Computed values

Mo2SSe3 [Pmn21, #31], (001) plane strained biaxially by -1.6% by rev-vdW-DF2 => volume per atom 19.4 Å^3/atom
InGa3N4 [Cm, #8], (100) plane strained biaxially by -3% by GFN1-xTB (tight binding) => volume per atom 13.3 Å^3/atom
wurtzite AlN [P63mc, #186] by DFT-LDA => volume per atom 10.3 Å^3/atom [observed: volume = 10.43 Å³/atom (diffraction)]
YCo3AlSi [P63/mmc, #194] by GGA-PBE => volume per atom 14.1 Å^3/atom
Cd2STe [P63mc], P3m1 order with 50% unlike pairs by Stillinger-Weber (force field) => volume per atom 29.1 Å^3/atom
CdGeN2 [P3m1, #156], external pressure of 3 GPa by GGA-PBE => volume per atom 13.7 Å^3/atom
body-centered cubic Ba by r²SCAN => volume per atom 65.4 Å^3/atom [observed: volume = 62.50 Å³/atom (5 K, diffraction)]
Ge2Y2Te5 [P-3m1, #164], -1.5% uniaxial strain parallel to [1-100] by DFT-LDA => volume per atom 29.1 Å^3/atom
fct FePt by GGA-PBEsol => volume per atom 13.4 Å^3/atom [observed: volume = 13.70 Å³/atom (diffraction)]
L12 AuCu3 [Pm-3m, #221] by GGA-PBEsol => volume per atom 12.8 Å^3/atom [observed: volume = 13.08 Å³/atom (diffraction)]
BaS2 [C2/c, #15], (001) plane strained biaxially by +1% by PET-OMAD-S+D3(BJ) (machine-learned potential) => volume per atom 27.5 Å^3/atom [observed: unstrained BaS2 (C2/c): volume = 29.04 Å³/atom (diffraction)]
TaWSi2C4 [P3m1, #156] by r²SCAN => volume per atom 11.9 Å^3/atom
α2-Ti3Al, (0001) plane strained biaxially by -2.25% by MACE-MPA-0 (machine-learned potential) => volume per atom 16.1 Å^3/atom [observed: unstrained Ti3Al (P63/mmc): volume = 16.72 Å³/atom (300 K, diffraction)]
TiV2NbO8 [Cmmm, #65], (100) plane strained biaxially by +1.2% by MACE-MPA-0 (machine-learned potential) => volume per atom 11.3 Å^3/atom
Au2PbP2 [Cmcm, #63], (010) plane strained biaxially by -0.75% by PET-OMat-S (machine-learned potential) => volume per atom 21.4 Å^3/atom [observed: unstrained Au2PbP2 (Cmcm): volume = 20.64 Å³/atom (diffraction)]
O3-NaTiS2 [R-3m, #166] by MACE-MPA-0 (machine-learned potential) => volume per atom 18.3 Å^3/atom [observed: volume = 17.87 Å³/atom (diffraction)]
3R-ScCuO2, external pressure of 1.5 GPa by CHGNet 0.3.0 (machine-learned potential) => volume per atom 12.9 Å^3/atom [observed: ScCuO2 (R-3m) at ambient pressure: volume = 12.75 Å³/atom (diffraction)]
YScN2 [C2/m, #12], -0.8% uniaxial strain parallel to [100] by GGA-PBEsol => volume per atom 12.7 Å^3/atom
Mg6SnP [Amm2, #38] by DFT-LDA => volume per atom 21.6 Å^3/atom
GaAl [R-3m, #166], (10-10) plane strained biaxially by +3% by GGA-PBE => volume per atom 17.7 Å^3/atom
cubic SrF2 [Fm-3m] by rev-vdW-DF2 => volume per atom 16.5 Å^3/atom [observed: volume = 16.26 Å³/atom (diffraction)]
KMgSb [P4/nmm, #129], (001) plane strained biaxially by -3% by DFT-LDA => volume per atom 28.8 Å^3/atom [observed: unstrained KMgSb (P4/nmm): volume = 31.65 Å³/atom (diffraction)]
Li2NbBiO6 [R-3, #148], (0001) plane strained biaxially by +0.8% by GGA-PBEsol => volume per atom 11.3 Å^3/atom
In2GaAlAs4 [R3m, #160] by GGA-PBEsol => volume per atom 25.5 Å^3/atom
GaAl3 [Cmmm] by WC => volume per atom 16.4 Å^3/atom
NaLiCu2Se2 [P4mm, #99], +3% uniaxial strain parallel to [001] by MACE-MPA-0 (machine-learned potential) => volume per atom 18.7 Å^3/atom
CrFeNi2P2 [P-62m, #189] by PET-OMat-S (machine-learned potential) => volume per atom 11.2 Å^3/atom
KLiTa2O6 [Pmm2, #25] by SevenNet-0 (machine-learned potential) => volume per atom 12.9 Å^3/atom
ZnGaAlSe4 [I-4, #82], external pressure of 1 GPa by DFT-LDA => volume per atom 22.4 Å^3/atom
B20 FeSi, external pressure of 2 GPa by MACE-MPA-0 (machine-learned potential) => volume per atom 10.6 Å^3/atom
wurtzite-derived ZnSiN2, external pressure of 10 GPa by PET-OMat-S (machine-learned potential) => volume per atom 10.1 Å^3/atom
W3MoO12 [P4/mmm, #123] by LAK => volume per atom 13.9 Å^3/atom